Simulation summary

Sn2SF2 (space group I4/mmm, tetragonal)
functional: DFT-HSE06
calculated smallest direct gap: 0.58 eV

Zr3SnO8 (space group P-43m, cubic)
functional: DFT-HSE06
calculated smallest direct gap: 5.81 eV
calculated Eg (with SOC): 5.77 eV

InTaO4 (space group P4/m)
functional: DFT-HSE06
calculated smallest direct gap: 4.94 eV

delafossite CuGaO2 (space group R-3m)
functional: DFT-r2SCAN
calculated smallest direct gap: 2.15 eV
measured: CuGaO2 (Pna21): band gap 1.47 eV (powder, diffuse reflectance absorption edge)

zinc-blende CdS (space group F-43m, cubic)
functional: DFT-HSE06
calculated smallest direct gap: 2.11 eV
calculated Eg (with SOC): 2.09 eV
measured: band gap 2.4 eV (zincblende, 300 K, direct), band gap 2.4 eV (sphalerite)

Sr4Bi2O (space group P2_1/c, monoclinic)
functional: DFT-HSE06
calculated smallest direct gap: 1.03 eV

CsPt2Te3 (space group R-3m, rhombohedral)
functional: DFT-HSE06
calculated smallest direct gap: 1.11 eV
calculated Eg (with SOC): 0.91 eV

BaPd(TeO3)2 (space group C2/m, monoclinic)
functional: r2SCANh
calculated smallest direct gap: 3.20 eV
calculated Eg (with SOC): 2.91 eV
D_calc: 5.39 g/cm³
decomposition energy (negative if stable): 48 meV atom⁻¹